formula	symmetry	case	method	result	experiment
ordered HfGeSe$_{0.25}$S$_{0.75}$	I4mm	-	LDA	formation energy referenced to the P4/nmm phases of HfGeSe and HfGeS 10.44 meV atom⁻¹	-
BeZn$_{3}$S$_{4}$	R3m	+0.8% [1$\bar{1}$00] uniaxial strain	PET-OMat-S (machine-learned potential)	atomic volume 19 Å³/atom	-
ordered In$_{0.8}$Ga$_{0.2}$P$_{0.4}$Sb$_{0.6}$	R3m	+2% biaxial strain in (0001), no Poisson relaxation	r2SCAN	average nearest-neighbor distance ⟨d$_{NN}$⟩ 2.652 angstrom; shortest Sb–X distance (X in the first shell) 2.725 angstrom; maximum distance from Sb to its first-shell neighbors 2.862 angstrom	-
HRhS$_{2}$	Pmn2$_{1}$	under biaxial strain of -2% in the (010) plane	r2SCAN+D3(BJ)	lowest q = 0 optical phonon frequency ν$_{opt}$ (minus sign if imaginary) 98.66 cm-1	-
YGa$_{4}$N$_{5}$	I4/m	lattice fixed to that of ScGa$_{4}$N$_{5}$	OFR2	computed lowest direct bandgap 1.325 eV	-
BiSBr	P2$_{1}$/m	under biaxial strain of -1.6% in the (100) plane	MACE-MPA-0+D3(BJ) (machine-learned potential)	strain energy per atom 2.408 meV atom⁻¹; mean in-plane normal stress in the tension-positive convention -0.808 GPa	-
Li$_{2}$H$_{6}$S$_{3}$O	Cm	-	HSE06+D3	largest normal-mode wavenumber at the simulation cell's Brillouin-zone center 3892 cm-1	-
beta-BaZrF$_{6}$	-	-	r2SCAN	cell length a 7.627 angstrom; cell parameter along the b axis 11.51 angstrom; c 5.469 angstrom; density 4.740 g/cm³; average nearest-neighbor distance ⟨d$_{NN}$⟩ 2.157 angstrom	a = 7.681, b = 11.357, c = 5.511 Å (293 K, diffraction, on the paper's own axes)